DFT results

PET-OMat-S (machine-learned potential) predicts that 4H-SiC (-1.2% (0001) biaxial strain) has a cell volume per atom of 10.3 A^3/atom. When unstrained SiC (R3m) is measured, the volume is 10.33 Å³/atom (diffraction). r²SCAN predicts that monoclinic Ca2 Cl3 O2 in C2/m (uniaxially strained by -1% along [100]) has a cell volume per atom of 21.6 A^3/atom. SevenNet-0 (machine-learned potential) predicts that orthorhombic Mg3 Se2 Te1 in Imm2 has a cell volume per atom of 29.1 A^3/atom. GGA-PBEsol gives MnFeAuC in P2/m a cell volume per atom of 11.4 A^3/atom. PET-MAD-S 1.6 (machine-learned potential) predicts that tetragonal Si2 W3 in P4/mbm has a cell volume per atom of 14.2 A^3/atom. HSE06+D3(BJ) predicts that HfTiS6 in Pm has a cell volume per atom of 18.5 A^3/atom. LDA predicts that orthorhombic ordered Sr₂Sb₀.₅As₀.₅ in Cmcm has a cell volume per atom of 32.3 A^3/atom. r²SCAN gives CaMgAl4 in F-43m a cell volume per atom of 19.9 A^3/atom. HISS gives rhombohedral As1 Sc2 Sn1 in R-3m a cell volume per atom of 22.5 A^3/atom. HISS predicts that Cd4Zn3S5Te2 in R3m (at 1.5 GPa) has a cell volume per atom of 24.5 A^3/atom. vdW-DF-C09 predicts that hexagonal Ag2 Sc1 Zn3 in P6/mmm has a cell volume per atom of 16.6 A^3/atom. HISS gives rhombohedral ordered CdS₀.₂₅Se₀.₇₅ in R3m (+2% (0001) biaxial strain) a cell volume per atom of 28.2 A^3/atom. AM05 gives HfCu3Se2S2 in Cmm2 a cell volume per atom of 21.6 A^3/atom. GGA-PBEsol predicts that tetragonal Cu1 Mg2 Si2 in P4/mbm has a cell volume per atom of 16.3 A^3/atom. SOGGA gives tetragonal Bi1 Li1 Sr1 in P4/nmm a cell volume per atom of 28.3 A^3/atom. PET-OMat-S+D3(BJ) (machine-learned potential) gives Mg2Zn2SSe3 in P3m1 a cell volume per atom of 23.4 A^3/atom. BLYP predicts that rhombohedral Au1 Cu2 Ir1 in R3m has a cell volume per atom of 15.1 A^3/atom. PET-MAD-S 1.6 (machine-learned potential) gives monoclinic Li1 Rb1 S2 Zn1 in C2/c (+4.5% (100) biaxial strain) a cell volume per atom of 23.3 A^3/atom. GGA-PBEsol gives tetragonal C1 Mg1 Ni1 Rh2 in P4/mmm a cell volume per atom of 12.2 A^3/atom. HSE gives hexagonal Cu1 Rb1 S1 in P6₃/mmc a cell volume per atom of 23.8 A^3/atom. GGA-PBEsol predicts that monoclinic Lu4 N2 S1 Se1 Te1 in Cm has a cell volume per atom of 21.1 A^3/atom. GGA-PBEsol gives tetragonal Al3 Pd1 Pt2 in P4/mmm a cell volume per atom of 14.2 A^3/atom. LDA gives YAg in P63/mmc a cell volume per atom of 24.9 A^3/atom. Measurements on YAg (Pm-3m) find a volume of 23.52 Å³/atom (diffraction). GGA-PBEsol gives monoclinic Al2 As4 Ca3 in C2/c a cell volume per atom of 23.6 A^3/atom. r²SCAN predicts that tetragonal F2 Mn2 O1 Sr2 Te2 in I4/mmm (uniaxially strained by -1% along [110]) has a cell volume per atom of 20.1 A^3/atom. r²SCAN gives TiCuIn in P63/mmc a cell volume per atom of 16.5 A^3/atom. LDA gives zinc-blende BeSe in F-43m (+1.5% biaxial strain in the (001) plane) a cell volume per atom of 16.8 A^3/atom. GGA-PBEsol gives orthorhombic Cd2 Mg1 Se3 in Imm2 a cell volume per atom of 27.5 A^3/atom. r²SCAN gives chalcopyrite CdGeP₂ (-0.5% (001) biaxial strain) a cell volume per atom of 22.4 A^3/atom. Experimentally, unstrained CdGeP2 (I-42d) has a volume of 22.15 Å³/atom (diffraction). GGA-PBEsol predicts that tetragonal Ag1 Au1 Zr4 in P4/mmm has a cell volume per atom of 20.5 A^3/atom. HSE gives orthorhombic Au2 Si5 Sr2 Zn1 in Amm2 (uniaxially strained by -1% along [100]) a cell volume per atom of 19.7 A^3/atom. LDA gives In2GeSTe2 in P3m1 a cell volume per atom of 25.1 A^3/atom.